Computed values

rock-salt NaCl
functional: r2SCAN+rVV10
atomic volume: 21.3 Å³/atom
observed: volume 22.43 Å³/atom (diffraction)

ordered TlAlS₀.₅Se₁.₅ in P3m1, -0.8% strain applied along the [1-100] axis
functional: PBE+D3(BJ)
atomic volume: 26.1 Å³/atom

ordered WS₁.₂₅Se₀.₇₅ in Cm
functional: PET-MAD-S 1.6+D3(BJ) (machine-learned potential)
atomic volume: 18.9 Å³/atom

ordered In₀.₅Ga₀.₅P in P3m1
functional: GFN1-xTB (tight binding)
atomic volume: 24.1 Å³/atom

InN in F-43m
functional: HSE06
calculated band gap: 0.33 eV
observed: band gap 0.61 eV (zincblende, direct)

willemite-II Si₃N₄ in I-43d, +1.2% equibiaxial strain in (111)
functional: GFN1-xTB (tight binding)
remark: doubtful
directionally averaged hole effective mass (harmonic mean): 2.387 m_e

AgAuB₂C₂ in P-3m1, -3% equibiaxial strain in (0001)
functional: rev-vdW-DF2
atomic volume: 10.7 Å³/atom

Gd₂S₂Te in I4/mmm, under 2 GPa
functional: GGA-PBEsol
largest local spin magnetic moment μ_spin: 6.764 μ_B

Sc₄InBAs₆ in P3m1
functional: r²SCAN
ΔH_f: -0.63 eV/atom

CeMgBiSb in P4/nmm
functional: GGA-PBE
ρ: 7.248 g/cm3
average nearest-neighbor distance: 3.139 Å
a: 4.537 Å
c-axis lattice parameter: 11.03 Å
mean Ce-site bond distance (CN = 12): 3.505 Å

Cd3HgS3Se in Pm, +1.5% uniaxial strain along [001]
functional: SevenNet-l3i5 (machine-learned potential)
atomic volume: 27.5 Å³/atom

NbWMo2S8 in P3m1
functional: PET-OMat-S (machine-learned potential)
remark: doubtful: it includes the strain energy of another functional's geometry
ΔH_f: -0.87 eV/atom